First-principles data

orthorhombic silicon(IV) selenide, +1.5% (001) biaxial strain; LDA (remark: doubtful: it relaxed to a cell whose proportions differ from the given one's by over 8%); energy relative to the unstrained cell: 0.408 meV/atom; mean in-plane stress, positive in tension: 0.398 GPa
Ti4AlN3 (space group P63/mmc), +1% biaxial strain in the (10-10) plane; r2SCAN; volume: 11.4 Å³ per atom [measured: unstrained Ti4AlN3 (P63/mmc): volume 11.33 Å³/atom (diffraction)]
HgZn3S2Te2 (space group R3m); PBEsol; lattice constant a: 4.099 Å; lattice constant c: 40.98 Å; density: 5.983 g/cm³; mean distance to the nearest neighbour: 2.453 Å
monoclinic Sc₃Au₂Zn₂Ge₂ (space group Cm, monoclinic); r2SCAN; density: 8.262 g/cm³; mean distance to the nearest neighbour: 2.622 Å; lattice constant a: 10.13 Å; lattice constant b: 4.345 Å; lattice constant c: 8.120 Å; β of the conventional cell: 115.2 °
PtAl5 (space group P-3m1); MACE-MPA-0 (machine-learned potential); energy of formation: -0.26 eV per atom
rhombohedral B₂AsBi (space group R3m, rhombohedral), -1% strain applied along the [11-20] axis; HSE06; calculated band gap: 0.69 eV
L12 Ni3Fe (space group Pm-3m); r2SCAN; elastic constant C12: 166.9 GPa; elastic constant C44: 148.3 GPa; largest spin moment on one atom: 3.212 μB; Poisson's ratio (Hill average): 0.282; longitudinal speed of sound in a polycrystal: 6.332 km/s; transverse speed of sound in a polycrystal: 3.489 km/s [measured: C12 153.8 GPa (rectangular parallelepiped resonance), C44 124 GPa (298 K), ordered moment 2.97 μB (Cu3Au type (L1_2), for Fe, 298 K, neutron diffraction and magnetization)]
Rh5Co (space group P-3m1), +1% biaxial strain in the (0001) plane, other dimensions held; rVV10 (remark: doubtful: the k-mesh, or the interpolation on it, may be too coarse); magnetocrystalline anisotropy (positive for an easy axis): 0.052 meV/atom; magnetocrystalline anisotropy per volume (positive for an easy axis): 0.589 MJ/m³
trigonal Zn₆STe₅ (space group P3m1, trigonal), biaxially strained by +3% in the (10-10) plane, cell otherwise fixed; PET-OMat-S (machine-learned potential); energy relative to the unstrained cell: 15.56 meV/atom; mean in-plane stress, positive in tension: 2.772 GPa
rhombohedral OsCuO₃ (space group R-3, rhombohedral); PET-OMat-S (machine-learned potential) (remark: doubtful: it relaxed to a cell whose proportions differ from the given one's by over 8%; without LO-TO splitting); top optical phonon: 554 cm⁻¹
tetragonal ZrVCu₂Ge₄ (space group P4mm, tetragonal); PBEsol; lowest optical phonon at the zone centre (negative if imaginary): 97.91 cm⁻¹
tetragonal K₂MgCl₂I₂ (space group I4/mmm, tetragonal), at 2 GPa; LDA; median energy of the optical transitions: 7.765 eV